First-principles data

B4 Re1 Th1 in Cmmm, iron at the rhenium position (Fe<sub>Re</sub>), 1 in 4 by DFT-PBEsol => substitution energy 0.17 eV
ordered Hf<sub>0.5</sub>Zr<sub>0.5</sub>N in P-6m2, neutral hafnium vacancy (V<sub>Hf</sub>), 36-atom cell by DFT-PBE => density of states within about 0.4 eV of the Fermi level 0.271 states/eV per atom
Ni1 P1 S4 in C2/m by rVV10 => density of states within about 0.4 eV of the Fermi level 0.387 states/eV per atom, spin polarisation near the Fermi level 38.46 %, largest spin moment on one atom 0.579 μB
Ge1 O6 Sn1 Zn2 in R3, gallium at the germanium position (Ga<sub>Ge</sub>), 1 in 4 by PBEsol+D3(BJ) (remark: doubtful: it includes the strain energy of another functional's geometry) => substitution energy 1.42 eV
C1 N2 Zr3 in P-3m1, (10-10) slab, 8.5 Å film by DFT (LDA) (remark: doubtful: it includes the strain energy of another functional's geometry) => surface energy 3.26 J/m2
fcc Fe in Fm-3m, (001) slab, 7.0 Å film by DFT-PBE (remark: not the ground state) => net magnetic moment 2.55 μB/atom
Br3 V1, free-standing 2D crystal by DFT (r2SCAN) => theoretical band gap 0.00 eV
Cr1 Ge2 S1 Se2 in Immm by DFT (LDA) => density of states within about 0.4 eV of the Fermi level 0.280 states/eV per atom, spin polarisation near the Fermi level 94.38 %, largest spin moment on one atom 3.958 μB
alpha-Sn in Fd-3m, (001) slab, 10.0 Å film, hydrogen-capped by DFT-PBE => electron affinity 4.38 eV
Al1 Ga1 In2 N4 in Cm by PET-OMAD-S (machine-learned potential) => formation energy -0.44 eV/atom
Mo2 O11 Ta2 in R-3m, free-standing 2D crystal, 2 layers by PBE+D3(BJ) => electron affinity 5.97 eV
Ba1 Ge4 Rh4 Sr1 in C2/m by MACE-MPA-0 (machine-learned potential) (remark: without LO-TO splitting) => highest zone-center phonon frequency 233 cm-1
ordered W<sub>0.25</sub>Mo<sub>0.75</sub>Te<sub>2</sub> in Imm2, neutral tungsten on the molybdenum site (W<sub>Mo</sub>) (site 1 of 2), 24-atom cell, from the pure elements by vdW-DF-cx (remark: doubtful: it includes the strain energy of another functional's geometry) => formation energy 0.66 eV
Sc3In2N5 in Immm by PW91 => theoretical band gap 1.16 eV
MgCdTeS in Cm by HSE06@PBE => theoretical band gap 2.18 eV
hexagonal CdTe in P6<sub>3</sub>mc by HSE03 => theoretical band gap 1.45 eV; vs experiment: CdTe (P63mc): band gap = 1.47 eV (film, UV-Vis absorption)
Mo1 Nb1 Si4 in Cmmm, (100) slab, 6.9 Å film by DFT-PBEsol (remark: doubtful: it includes the strain energy of another functional's geometry) => surface energy 2.31 J/m2
C2 Nb1 Si1 in P3m1, phosphorus at the carbon position (P<sub>C</sub>) (next to 4 Si), 1 in 16 by DFT-PBE => lattice constant a 3.252 Å, lattice constant c 11.13 Å, mean distance from the doped site to its 4 nearest neighbours 2.220 Å, change in volume per atom 3.176 %
SnGe in R-3m, (11-20) surface, 6.5 Å film, hydrogen-capped by PET-OMat-S (machine-learned potential) => surface energy relative to the bulk and H2 molecules 0.223 J/m²
Au1 Co1 Li2 Mg4 in R-3m, (11-20) slab, 6.8 Å film by DFT-PBEsol => surface energy 1.03 J/m2
ordered AlP<sub>0.5</sub>As<sub>0.5</sub> in R3m, (11-20) slab, 7.9 Å film by hybrid DFT (HSE06) => ionization energy 6.02 eV
Bi1 F6 Rb1 in R-3, neutral fluorine self-interstitial (F<sub>i</sub>), under +2% of biaxial strain in the (0001) plane, 24-atom cell, from the pure elements by DFT-PBEsol (remark: doubtful: it includes the strain energy of another functional's geometry) => formation energy 0.70 eV
Ca1 Mg2 in P6<sub>3</sub>/mmc, (10-10) slab, 16.1 Å film by DFT-PBEsol => density of states within about 0.2 eV of the Fermi level 0.756 states/eV per atom
Ca1 Cd2 Sb2 in P-3m1, (10-11) slab, 10.6 Å film by MACE-MPA-0 (machine-learned potential) => surface energy 0.53 J/m2